Formula  Symmetry  System  Functional  Remark  Electron affinity [eV]  experiment
Mo2SeTe3  #11  free-standing 2D crystal, 1 layer  rev-vdW-DF2  doubtful  4.18  -
Zn2SSe(11-20) slab  #156  3.9 Å film  HSE06@PBE  -  2.88  -
3R-MoS2  #160  free-standing 2D crystal, 4 layers  PBEsol  doubtful  4.27  MoS2 (P63/mmc): electron affinity 4 eV
Ge2SSe  #26  free-standing 2D crystal, 4 layers  rev-vdW-DF2  doubtful  4.13  -
MgGeN2(11-20) slab  #156  4.9 Å film  r2SCAN+D3(BJ)  -  4.18  -
W2NbReS8  -  sheet  PBE  -  4.02  -
zinc-blende ZnSe(110) slab  #216  15.9 Å film  PBEsol  -  4.06  electron affinity 4.12 eV ((110) face, photoemission ionisation energy minus band gap)
AlYN2(11-20) slab  #166  4.8 Å film  PBEsol  -  2.92  -
Bi2Te3  #166  free-standing 2D crystal, 1 layer  PBE0@PBE  -  3.88  Bi2Te3 (R-3m): electron affinity 5.2 eV
gamma-Y2Si2O7  P21/c  (010) surface, 16.2 Å film  PBEsol  -  2.33  -
β-AlGaO3(100) slab  #12  11.8 Å film  PBE0@PBE  -  3.09  -
SnGeS2  #26  free-standing 2D crystal, 2 layers  LDA  doubtful  4.25  -
alpha-cristobalite GeO2(001) slab  #92  7.3 Å film  HSE06@PBE  -  5.62  -
MoO2  Fd-3m  (001) surface, 8.1 Å film  r2SCAN+rVV10  -  4.16  -
In2AlPAs2  Cm  (010) surface, 6.3 Å film  LDA  -  4.78  -
SbP  -  free-standing 2D crystal, under +4.5% of biaxial strain in its plane  PBE  doubtful  4.27  -
rhombohedral GeSe  -  free-standing 2D crystal, 1 layer  LDA  doubtful  3.95  GeSe (Pnma): electron affinity 4.27 eV (ionisation energy less the band gap)
SnO2(0001) slab  #154  6.3 Å film  PBE+D3  -  6.25  SnO2 (P42/mnm): electron affinity 4.8 eV
SnMg2SiN4(100) slab  #82  9.5 Å film  PBE+D3  -  5.10  -
MoSeTe  #186  free-standing 2D crystal, 2 layers  PBE0@PBE  doubtful  2.85  -
tetragonal scheelite VBiO4(001) slab  #88  5.8 Å film  PBEsol  -  4.61  -
Hg2MgTe3(100) slab  #119  9.2 Å film  r2SCAN+rVV10  -  4.16  -
CdCl2  #166  free-standing 2D crystal, 5 layers  r2SCAN+D4  -  4.03  -
AlBN2(11-20) slab  #160  5.7 Å film  PBE  -  2.68  -
Mo2W2S5Se3  -  I(Se) center (site 2 of 3) in a sheet, 11.1% I  PBEsol  doubtful  3.70  -
In3PAsSb(010) slab  #8  6.5 Å film  PBEsol  -  4.57  -
GeSb2Te4  -  free-standing 2D crystal  BLYP  doubtful  3.70  -
HfPtS4  -  sheet  r2SCAN  -  5.17  -
ScGaN2  R-3m  (10-10) surface, 5.4 Å film  SCAN  doubtful: the cells may differ in a second way, such as a distortion that only some of them made, so their differences needn't come from the stated change  2.66  -
SnCdSrH2(11-20) slab  #156  7.1 Å film  r2SCAN  -  3.55  -
Sc2S2Se(100) slab  #119  5.7 Å film  r2SCAN+D3(BJ)  -  5.32  -
SiSn(0001) slab  #194  6.9 Å film, hydrogen-capped  HSE06@PBE  -  3.65  -